In experiments on SrTa2O6 (Pnma), the volume is 13.12 Å³/atom (diffraction). Within PBE, alpha-SrTa2O6 is found to have a volume of 14 Å³/atom. Experiment gives K3SmGa3B12S12I (P6322) a volume of 21.05 Å³/atom (293 K, diffraction). K3SmGa3B12S12I [P6322, No. 182] was studied in PBE, where its volume equals 22 Å³/atom. In the lab, Bi2Fe4O9 (Pbam) shows a volume of 13.34 Å³/atom (diffraction). mullite-type Bi2Fe4O9 was studied in revPBE+D3 (remark: D3 may have made this false), where its volume equals 14 Å³/atom. C15 YFe2 [Fd-3m, No. 227] was studied in vdW-DF-cx, where its volume equals 15 Å³/atom. In the lab, YbAs (Fm-3m) shows a volume of 23.12 Å³/atom (diffraction). YbAs [Fm-3m, No. 225] was studied in PBEsol, where its volume equals 23 Å³/atom. In experiments on Na2O (Fm-3m), the volume is 14.25 Å³/atom (diffraction). Within AM05, antifluorite Na2O is found to have a volume of 14 Å³/atom. Experiment gives Ni2MnIn (Fm-3m) a volume of 14.01 Å³/atom (diffraction). Within PBE, L21 Ni2MnIn is found to have a volume of 14 Å³/atom. Experiment gives SiI4 (Pa-3) a volume of 42.98 Å³/atom (diffraction). SiI4 [Pa-3, No. 205] was studied in r2SCAN, where its volume equals 46 Å³/atom. inverse spinel CoGa2O4 [Imma, No. 74] was studied in HSE06, where its volume equals 10 Å³/atom. Sc5Ge3 [P63/mcm, No. 193] was studied in BLYP, where its volume equals 21 Å³/atom. Measurements on MgB4 (Pnma) find a volume of 9.04 Å³/atom (diffraction). MgB4 [Pnma, No. 62] was studied in PBEsol, where its volume equals 9 Å³/atom. cubic Laves phase CePt2 was studied in optB88-vdW, where its volume equals 20 Å³/atom.